First-principles data

r2SCAN gives RbLa<sub>9</sub>Ir<sub>4</sub>O<sub>24</sub> (I4/m) a volume of 14 Å3/atom. When it is measured, the volume is 14.04 Å³/atom (diffraction).

r2SCAN gives monoclinic TaCuTe2 (P21/m, no. 11) an interband ε<sub>2</sub> averaged over 800–2500 nm of 8.6.

r2SCAN predicts that ThGeS (I4/mmm) has a mean Bader charge on thorium atoms of 2.01 e, a mean Bader charge on germanium atoms of -0.71 e and a mean Bader charge on sulfur atoms of -1.31 e.

r2SCAN predicts that BaPt<sub>6</sub>Sb<sub>4</sub> (I-42m) has an ε<sub>1</sub> at 633 nm of 0.37 and an imaginary part of the relative permittivity at 633 nm of 18.